Calculated properties

Al4In3P4As3 (space group No. 160), at 6 GPa by GFN1-xTB (tight binding) => volume 21.9 Å³ per atom
Ru7Ge3Si (space group No. 187) by r2SCAN => volume 14.8 Å³ per atom
Al2Se3 (space group No. 109) by mBEEF => volume 28.2 Å³ per atom [experiment: Al2Se3 (Cc): volume 24.63 Å³/atom (diffraction)]
NbTiBa2O6 (space group No. 123) by r2SCAN => volume 13.3 Å³ per atom
Zn3HgSSe3 (space group No. 8), +2.4% biaxial strain in the (001) plane by PET-OMat-S (machine-learned potential) => volume 24.9 Å³ per atom
WO3 (space group No. 113), +0.5% biaxial strain in the (110) plane by PBEsol => volume 14.0 Å³ per atom [experiment: unstrained WO3 (P21/c): volume 13.24 Å³/atom (diffraction)]
KCd2Hg2As3 (space group R-3m) by PBEsol => volume 26.2 Å³ per atom
UPSe (space group No. 129), +2.4% uniaxial strain along [001] by PBEsol => volume 19.9 Å³ per atom [experiment: unstrained UPSe (P4/nmm): volume 21.30 Å³/atom (diffraction)]
Pd3AuIn5Sn3 (space group Cm) by SevenNet-0 (machine-learned potential) => volume 23.4 Å³ per atom
A15 AuTa3, -1.2% uniaxial strain along [110] by PBEsol => volume 17.3 Å³ per atom [experiment: unstrained AuTa3 (Pm-3n): volume 17.78 Å³/atom (diffraction)]
PdSc2Si2 (space group No. 12), +2.4% uniaxial strain along [001] by PET-OMAD-S (machine-learned potential) => volume 17.1 Å³ per atom
Sc8Fe2InGa5 (space group I4/mmm) by r2SCAN => volume 18.1 Å³ per atom
SnAgRhMn (space group No. 216) by LAK => volume 17.6 Å³ per atom
B5PAs2Sb2 (space group I-4m2) by rSCAN => volume 14.9 Å³ per atom
K3TaSeTe3 (space group R3m), -0.5% uniaxial strain along [0001] by HSE06 => volume 38.7 Å³ per atom
Cr3Ga (space group Pm-3n) by PBEsol => volume 11.7 Å³ per atom [experiment: volume 12.58 Å³/atom (diffraction)]
VMo2Si3C6 (space group P3m1) by r2SCAN => volume 11.4 Å³ per atom
Al6AgCoRu2 (space group No. 38), at 5 GPa by PET-OMAD-S (machine-learned potential) => volume 13.3 Å³ per atom
GaVMgO4 (space group No. 74) by MACE-MPA-0 (machine-learned potential) => volume 10.8 Å³ per atom
CuScOTe (space group No. 166) by r2SCAN => volume 17.0 Å³ per atom
Mo3NbTiTa (space group No. 10) by r2SCAN => volume 16.5 Å³ per atom
Rb5AgAs2 (space group R-3m) by HSE06 => volume 37.0 Å³ per atom
AlYCl6 (space group No. 5) by r2SCAN+D3(BJ) => volume 25.8 Å³ per atom
Mn3Fe3Co2Ni2 (space group P4mm), -0.75% biaxial strain in the (001) plane by MEAM (force field) => volume 11.6 Å³ per atom